- VTiSiC3 [P3m1, no. 156], at 1.5 GPa: PET-OMat-S (machine-learned potential) mean atomic volume 12 A^3/atom
- MoO2 [R3m]: SevenNet-0+D3(BJ) (machine-learned potential) mean atomic volume 12 A^3/atom [experiment: MoO2 (P21/c): volume = 10.83 Å³/atom (diffraction)]
- ordered In0.5Ga0.5S [Pmn2_1, no. 31], -2.4% uniaxial strain along [010]: r²SCAN+D4 mean atomic volume 22 A^3/atom
- Sc2SnSe4 [C2/m, no. 12]: BLYP mean atomic volume 29 A^3/atom
- Co2NiGe2 [R3m, no. 160], at 4 GPa: PBEsol mean atomic volume 11 A^3/atom
- Y2RuZn2 [I4/mmm, no. 139]: r2SCAN mean atomic volume 20 A^3/atom
- MgRu2Ge2 [I4/mmm, no. 139]: HSE06 mean atomic volume 17 A^3/atom
- VCr3B2 [Fmm2, no. 42]: vdW-DF3-opt2 mean atomic volume 10 A^3/atom
- Zn3S2Te [P3m1, no. 156]: Stillinger-Weber (force field) mean atomic volume 23 A^3/atom
- CaF2-type iron disilicide, +3.6% biaxial strain in the (001) plane: r2SCAN mean atomic volume 13 A^3/atom [experiment: unstrained FeSi2 (P4/mmm): volume = 12.88 Å³/atom (diffraction)]
- Hf2GeTiO8 [Cmmm]: r2SCAN mean atomic volume 11 A^3/atom
- B1 indium monoarsenide, -1.5% uniaxial strain along [110]: HISS mean atomic volume 22 A^3/atom [experiment: unstrained InAs (F-43m): volume = 27.79 Å³/atom (diffraction)]
- B19 WIr [Pmma, no. 51], -2.25% biaxial strain in the (010) plane: SevenNet-0 (machine-learned potential) mean atomic volume 15 A^3/atom [experiment: unstrained WIr (Pmma): volume = 14.78 Å³/atom (diffraction)]
- α-quartz silicon(IV) oxide [P3_221, no. 154], -1% biaxial strain in the (0001) plane: Vashishta (force field) mean atomic volume 12 A^3/atom [experiment: unstrained SiO2 (P3221): volume = 12.55 Å³/atom (diffraction)]
- FeB2O4 [C2/c, no. 15]: HSE06 (remark: not the ground state) mean atomic volume 8 A^3/atom
- nickelous oxide [P4_2/mmc, no. 131]: SevenNet-0 (machine-learned potential) mean atomic volume 12 A^3/atom [experiment: NiO (Fm-3m): volume = 9.11 Å³/atom (diffraction)]
- SnGeSSe [Pmn21]: r²SCAN+rVV10 mean atomic volume 24 A^3/atom
- Mg3Hf3NiPd5 [Cmm2, no. 35], at 4 GPa: HSE12s mean atomic volume 17 A^3/atom
- cadmium carbodiimide [I-42d, no. 122]: PBEsol mean atomic volume 17 A^3/atom [experiment: CdCN2 (R-3m): volume = 13.10 Å³/atom (diffraction)]
- Mo2Si3C5 [R3m, no. 160], -1% uniaxial strain along [0001]: HISS mean atomic volume 11 A^3/atom
- Sr2IrCd [Cm, no. 8]: PBEsol mean atomic volume 34 A^3/atom
- Ru2Ni3Ag [P4/mmm, no. 123]: LDA mean atomic volume 12 A^3/atom
- Rh2Cu3 [I4/mmm, no. 139]: PET-OMat-S (machine-learned potential) mean atomic volume 13 A^3/atom
- zinc-blende GaAs [F-43m], +1% biaxial strain in the (110) plane: r2SCAN mean atomic volume 23 A^3/atom [experiment: unstrained GaAs (F-43m): volume = 22.59 Å³/atom (diffraction)]